DFT results

Compound	Symmetry	Theory	Cell volume per atom [Å^3/atom]	measured
tetragonal Ti$_{6}$Ga$_{2}$N	I4/mmm	r2SCAN	14.8	-
tetragonal LaSc$_{4}$Au$_{5}$	P4/mmm	r2SCAN	20.6	-
triclinic C$_{12}$H$_{8}$Cu$_{3}$N$_{14}$O$_{6}$	P-1	r²SCAN+rVV10	11.1	volume = 11.77 Å³/atom (293 K, diffraction)
TmNi2B2C	I4/mmm	r2SCAN	10.5	-
monoclinic AgMgCl$_{4}$	P2$_{1}$/c	r²SCAN+rVV10	22.8	-
La4NiGa	C2/c	r2SCAN	29.4	-
orthorhombic Sc$_{5}$Cu$_{2}$Al$_{4}$	Pbam	r2SCAN	18.2	-
triclinic C$_{9}$H$_{7}$N$_{5}$	P-1	r²SCAN+rVV10	9.8	volume = 10.68 Å³/atom (293 K, diffraction)
orthorhombic Nb$_{2}$NiB$_{3}$	Fmmm	r2SCAN	10.3	-
RbAgPuBr6	P-31c	r²SCAN+rVV10	36.9	-
hexagonal Ca$_{3}$RhIn$_{3}$Ge$_{2}$	P-62m	r2SCAN	22.8	-
tetragonal Y$_{2}$CrGaC	P4/mmm	r2SCAN	19.3	-
monoclinic Co$_{2}$Ni$_{3}$Pt$_{2}$	C2/m	r2SCAN	12.2	-
monoclinic AuNpI$_{5}$	C2/c	r²SCAN+rVV10	41.5	-
rhombohedral Zr$_{2}$TaMo$_{3}$	R-3m	r2SCAN	18.7	-
orthorhombic PdSnS	Pca2$_{1}$	r2SCAN	19.6	-